antifluorite sodium selenide in Fm-3m, cubic (+1% uniaxial strain parallel to [001]) was studied in DFT-PBE, where its static dielectric constant κ equals 7.
rutile MgF2 in P42/mnm (-2.4% biaxial strain in the (001) plane) was studied in r2SCAN+D3(BJ), where its static dielectric constant κ equals 5. Experimentally, unstrained MgF2 (P42/mnm) has a static permittivity of 5.5.
Within DFT-PBEsol, Ba2TiSnO6 in Fm-3m, cubic (biaxially strained by +0.8% in the (001) plane) is found to have a static dielectric constant κ of 34.
Within DFT-PBEsol, lithium metaplumbate (Li2PbO3) in C2/c, monoclinic (remark: doubtful) is found to have a static dielectric constant κ of 28.
Within DFT-PBE, ordered Ga0.5Al0.5P in P3m1, trigonal (-0.75% uniaxial strain parallel to [11-20]) is found to have a static dielectric constant κ of 11.
Within DFT-PBE, CdMgSTe in R3m (+1% biaxial strain in the (10-10) plane) (remark: doubtful) is found to have a static dielectric constant κ of 10.
Within DFT-PBEsol, CaMg2Sb2 in P-3m1, trigonal (biaxially strained by -0.75% in the (0001) plane) is found to have a static dielectric constant κ of 17.
Within DFT-PBEsol, LuGaO3 in P3m1, trigonal (biaxially strained by -3.6% in the (0001) plane) is found to have a static dielectric constant κ of 11.
ordered Mg0.5Zn0.5O in P4/mmm, tetragonal (biaxially strained by +0.75% in the (001) plane) was studied in DFT-PBEsol, where its static dielectric constant κ equals 17.
Within DFT-PBE, YAl3N4 in Cmmm (-1.5% biaxial strain in the (001) plane) is found to have a static dielectric constant κ of 46.
TiSnO4 in I-4m2, tetragonal was studied in DFT-PBE, where its static dielectric constant κ equals 96.
Within DFT-PBEsol, Ba2HfZrO6 in P4/mmm (at 1.5 GPa) is found to have a static dielectric constant κ of 51.
Within DFT-PBEsol, GaAlN2 in P3m1 (+1% biaxial strain in the (11-20) plane) is found to have a static dielectric constant κ of 10.
Within DFT (LDA), alpha-GaPO4 in P3121 (at 8 GPa) is found to have a static dielectric constant κ of 7. In experiments on GaPO4 (alpha-quartz type, P3121) at ambient pressure, the static permittivity is 6.6 (single crystal, along c, 298 K, unclamped, at 1 kHz).
Within DFT-PBEsol, wurtzite-derived zinc silicon nitride (+0.75% uniaxial strain parallel to [100]) is found to have a static dielectric constant κ of 10.
Within DFT-r2SCAN, orthorhombic barium fluoride is found to have a static dielectric constant κ of 11. In experiments on BaF2 (fluorite, Fm-3m), the static permittivity is 7.33 (single crystal, at 1 MHz).
Within DFT-PBEsol, ordered Sc0.5In0.5N in R-3m, rhombohedral is found to have a static dielectric constant κ of 43.
Within DFT-PBEsol, sodium yttrium fluoride (NaYF4) in R-3m, rhombohedral is found to have a static dielectric constant κ of 10.
Within DFT-PBEsol, HfGe3O8 in P-42m, tetragonal (remark: doubtful) is found to have a static dielectric constant κ of 29.
CdZn2S3 in P3m1, trigonal (biaxially strained by -1.2% in the (0001) plane) was studied in DFT-PBE, where its static dielectric constant κ equals 10.
hafnium oxide (HfO2) in P42/nmc, tetragonal was studied in DFT (LDA), where its static dielectric constant κ equals 45. Measurements on HfO2 (phase not stated) find a static permittivity of 25 (bulk value).
Within DFT-r2SCAN, NaTaO3 in R3c is found to have a static dielectric constant κ of 91. In the lab, NaTaO3 (Pnma) shows a static permittivity of 113.8 (polycrystal, microwave measurement at 3.52 GHz).
Within DFT-PBE, lithium hexafluorostannate (Li2SnF6) in P-31m, trigonal is found to have a static dielectric constant κ of 8.
magnesium hafnate (MgHfO3) in R3c, rhombohedral was studied in DFT-PBE, where its static dielectric constant κ equals 18.